DFT results

Sr2TiGeO6 (Fm-3m); rigid-ion Morse (force field); cell volume per atom: 11.6 A^3/atom
GeSb2Te4 (GST124), sheet; GGA-PBE (remark: doubtful); ionization energy: 5.26 eV
Ba2FeNbO6 (I4/mmm); GGA-PBEsol (remark: doubtful); relative energy taking the P4/mmm atomic ordering with 33% unlike-species pairs as zero: -10.12 meV atom⁻¹
monoclinic ordered W0.5Mo0.5SeTe (Cm, No. 8), -2.4% uniaxial deformation along [010]; rev-vdW-DF2; elastic strain energy: 6.549 meV atom⁻¹; σ (uniaxial, tension positive): -3.837 GPa
trigonal ZnSiN2 (zinc silicon nitride) (P3m1, No. 156); PBE+D3; effective mass of electrons: 0.23 mₑ
trigonal Cd2HgZn3Se6 (P3m1, No. 156); Stillinger-Weber (force field); incompressibility: 60 GPa
orthorhombic Sn2CGe (Pmn21, No. 31); LDA; E_form: 0.55 eV/atom
trigonal HfSnO4 (P-3m1, No. 164), (0001) in-plane biaxial strain of -2%; GW (G0W0 from PBE); computed band gap: 4.19 eV
trigonal ordered W0.5Mo0.5Se1.5Te0.5 (P3m1, No. 156), -3% uniaxial deformation along [1-100]; revTPSS; computed band gap: 0.48 eV
monoclinic Be3ZnO3Se (Pm, No. 6); SevenNet-0 (machine-learned potential); VRH shear modulus G: 34.30 GPa; Young's modulus E in the Hill approximation: 90.74 GPa
cubic CsPbBr3 (Pm-3m); HSE06@PBE; computed band gap: 2.11 eV
monoclinic Ti5HfCN5 (Cm, No. 8); PET-MAD-S 1.6 (machine-learned potential); incompressibility: 248 GPa
trigonal C7Si (P3m1, No. 156); GGA-PBEsol; hole effective mass (harmonic mean over directions): 0.610 mₑ
orthorhombic SnPbSi2Ge4 (Fmm2, No. 42), (001) in-plane biaxial strain of -4.5%; GGA-PBEsol; D(E) averaged from about 0.2 eV below to about 0.2 eV above E_F: 0.090 states/eV per atom; elastic strain energy: 37.02 meV atom⁻¹; mean biaxial stress (tension positive): -5.384 GPa
tetragonal BaPbHf2O6 (P4/mmm, No. 123); mBJ; effective mass of electrons: 0.78 mₑ
orthorhombic Hf2ZrCN2 (Imm2, No. 44); PW91; D(E) averaged from about 0.2 eV below to about 0.2 eV above E_F: 0.268 states/eV per atom
GaAlN2 (Pmn21), +3% biaxial strain in the (100) plane, other dimensions held; GGA-PBEsol; effective mass of electrons: 0.22 mₑ
rhombohedral TaWC2 (R-3m, No. 166); PET-MAD-S 1.6 (machine-learned potential); cell volume per atom: 10.7 A^3/atom
wurtzite boron phosphide, (0001) in-plane biaxial strain of -2%; GLLB-SC; computed smallest valence-to-conduction band gap at the same k-point: 3.334 eV [experimental value: BP (F-43m): smallest direct gap 4.25 eV (film, photo- and electroreflectance)]
Hf2Zr2NbN5 (R-3m); GGA-PBEsol; mass per unit volume: 10.26 g cm⁻³; mean nearest-neighbour (NN) spacing: 2.232 Å; lattice parameter along the a axis: 3.183 Å; lattice parameter c: 38.85 Å; average of the 6 shortest interatomic distances from the Nb site: 2.238 Å
trigonal GaAlBAs3 (P3m1, No. 156); r²SCAN; computed smallest valence-to-conduction band gap at the same k-point: 0.532 eV
rhombohedral ScTaC2 (R-3m, No. 166), (0001) in-plane biaxial strain of +0.8%; GGA-PBE; cell volume per atom: 11.9 A^3/atom
trigonal Pb2Si4CGe5 (P3m1, No. 156); revPBE; D(E) averaged from about 0.4 eV below to about 0.4 eV above E_F: 0.366 states/eV per atom
CuAu-ordered Ga0.5Al0.5As (P-4m2, No. 115); SCAN; computed band gap: 1.36 eV
monoclinic ordered In2S1.5Se1.5 (P2/m, No. 10), (001) in-plane biaxial strain of -1.5%; HSE06+D3(BJ)-ATM; computed band gap: 0.87 eV
tetragonal LaBiGa2S6 (P4/mmm, No. 123); GGA-PBEsol; D(E) averaged from about 0.2 eV below to about 0.2 eV above E_F: 0.253 states/eV per atom
GeSiO4 (F-43m); GGA-PBE; E_form: -2.04 eV/atom
cubic Cs2FeCdSi6N6 (Fm-3m, No. 225); LDA; effective mass of electrons: 0.45 mₑ
HfTiZr2O8 (I-42m); WC; computed band gap: 3.45 eV
Sn3Ge3N8 (C2), -0.5% uniaxial strain along [100]; GGA-PBE; cell volume per atom: 13.3 A^3/atom
Sn2GeSeTe2 (P-3m1); BLYP; effective mass of electrons: 0.13 mₑ
GaAlPSb (R3m); LDA (remark: doubtful); D(E) averaged from about 0.2 eV below to about 0.2 eV above E_F: 0.028 states/eV per atom